{"compound": "SrNi4", "space_group": "R-3m, rhombohedral", "method": "DFT-r2SCAN", "average volume per atom [Å3/atom]": 20}
{"compound": "AgRuF7", "space_group": "C2/m, monoclinic", "method": "DFT-r2SCAN", "average volume per atom [Å3/atom]": 18, "observed": "AgRuF7 (P21/c): volume 14.41 Å³/atom (diffraction)"}
{"compound": "PbHg2F6", "space_group": "I4/mmm, tetragonal", "method": "r2SCAN+rVV10", "total magnetic moment per atom [μB/atom]": 0.0}
{"compound": "AsTeI", "space_group": "P3m1, trigonal", "method": "DFT-HSE06", "calculated Eg [eV]": 1.4}
{"compound": "RbAgCuF6", "space_group": "C2/c", "method": "DFT-r2SCAN", "maximum local moment m_max [Bohr magnetons]": 1.13, "magnetization [T]": 0.00}
{"compound": "MgMn5Te8", "space_group": "P-3m1, trigonal", "method": "DFT-HSE06", "total magnetic moment per atom [μB/atom]": 0.4}
{"compound": "TaNi5IrSi", "space_group": "P4/mmm, tetragonal", "method": "DFT-r2SCAN", "average volume per atom [Å3/atom]": 12}
{"compound": "brannerite-type CdV2O6", "space_group": "C2/m", "method": "DFT-r2SCAN", "total magnetic moment per atom [μB/atom]": 0.0}
{"compound": "LiPt2In", "space_group": "I4/mmm, tetragonal", "method": "DFT-r2SCAN", "ΔEf [eV per atom]": -0.7}
{"compound": "ScPtIn", "space_group": "P-62m", "method": "DFT-r2SCAN", "average volume per atom [Å3/atom]": 19}
{"compound": "KCaAs", "space_group": "P63/mmc, hexagonal", "method": "HSEsol", "calculated Eg (direct) [eV]": 1.45, "mass per unit volume [g cm⁻³]": 3.23, "energy relative to the most stable decomposition products [meV atom⁻¹]": 92}
{"compound": "LiCa2YO4", "space_group": "Fmmm, orthorhombic", "method": "DFT-r2SCAN", "total magnetic moment per atom [μB/atom]": 0.0}
{"compound": "Cr(SO4)F", "space_group": "C2/c, monoclinic", "method": "r2SCAN+U", "mass per unit volume [g cm⁻³]": 3.36}
{"compound": "RbLiHg2Br6", "space_group": "P1, triclinic", "method": "r2SCAN+rVV10", "mass per unit volume [g cm⁻³]": 5.22, "E_coh [eV per atom]": 2.34}
{"compound": "CsCl-type HfOs", "method": "a learned potential, Reuss's bound at 300 K, on a structure that the potential relaxed and DFT didn't", "MLIP-predicted bulk modulus (Reuss average) at 300 K [GPa]": 229.9}
{"compound": "Ca2Ni7", "space_group": "R-3m, rhombohedral", "method": "DFT-r2SCAN", "maximum local moment m_max [Bohr magnetons]": 0.61, "magnetization [T]": 0.28, "magnitude of the spin polarisation of the Fermi-level density of states [%]": 56}
{"compound": "TiTaN2", "space_group": "P63/mmc, hexagonal", "method": "DFT-PBE", "mass per unit volume [g cm⁻³]": 10.47, "E_coh [eV per atom]": 7.37, "N(EF) [per eV per atom]": 0.64}
{"compound": "Cr3BO6", "space_group": "Pnma", "method": "PBEsol+DMFT at 600 K", "magnetic-ion share of the DOS at whichever edge of that gap has the smaller share [%]": 74}
{"compound": "LaCuTc2O6", "space_group": "R32", "method": "DFT-r2SCAN", "mass per unit volume [g cm⁻³]": 7.04, "energy relative to the most stable decomposition products [meV atom⁻¹]": 124, "E_coh [eV per atom]": 5.68}
{"compound": "half-Heusler LaPtBi", "method": "DFT-r2SCAN", "ΔEf [eV per atom]": -1.2}
{"compound": "Rh2CuGa", "space_group": "Fm-3m", "method": "DFT-r2SCAN", "ΔE for Ga(s) release [eV per atom]": 1.62}
{"compound": "LiCrTc2O6", "space_group": "R3", "method": "DFT-r2SCAN", "mass per unit volume [g cm⁻³]": 5.67, "energy relative to the most stable decomposition products [meV atom⁻¹]": 40, "E_coh [eV per atom]": 5.40}
{"compound": "Ni9ZnAs2", "space_group": "I4/mmm, tetragonal", "method": "DFT-r2SCAN", "average volume per atom [Å3/atom]": 11}
{"compound": "Cs2NaAsO4", "space_group": "P21/m, monoclinic", "method": "DFT-r2SCAN", "mass per unit volume [g cm⁻³]": 4.60, "energy relative to the most stable decomposition products [meV atom⁻¹]": -24, "E_coh [eV per atom]": 3.97}
{"compound": "CuPa2O6", "space_group": "Immm, orthorhombic", "method": "DFT-r2SCAN", "average volume per atom [Å3/atom]": 15}
{"compound": "MgCd(N3)4", "space_group": "I-4, tetragonal", "method": "DFT-r2SCAN", "mass per unit volume [g cm⁻³]": 0.75, "energy relative to the most stable decomposition products [meV atom⁻¹]": 438, "E_coh [eV per atom]": 3.99}
{"compound": "P2Te3", "space_group": "Cm, monoclinic", "method": "r2SCAN+rVV10", "average volume per atom [Å3/atom]": 29}
{"compound": "LiPrSn", "space_group": "F-43m", "method": "DFT-HSE06", "remark": "4f levels left out", "calculated Eg [eV]": 0.0}
{"compound": "L21 Cu2HfAl", "method": "DFT-PBE", "total magnetic moment per atom [μB/atom]": 0.0}
{"compound": "Na2FeVO4", "space_group": "P2/m", "method": "r2SCAN+U", "mass per unit volume [g cm⁻³]": 4.28, "energy relative to the most stable decomposition products [meV atom⁻¹]": 23}
{"compound": "Sc6TeO12", "space_group": "R-3, rhombohedral", "method": "DFT-HSE06", "calculated Eg (direct) [eV]": 5.41}
{"compound": "K4CO5", "space_group": "Cc, monoclinic", "method": "the learned potential PET-MAD, at its own relaxed structure and not DFT's", "MLFF-relaxed volume [Å3/atom]": 18.59, "E_form (relaxed and evaluated with an ML potential) [eV per atom]": -1.595, "energy above the convex hull after relaxation with a machine-learned potential alone [meV atom⁻¹]": 37}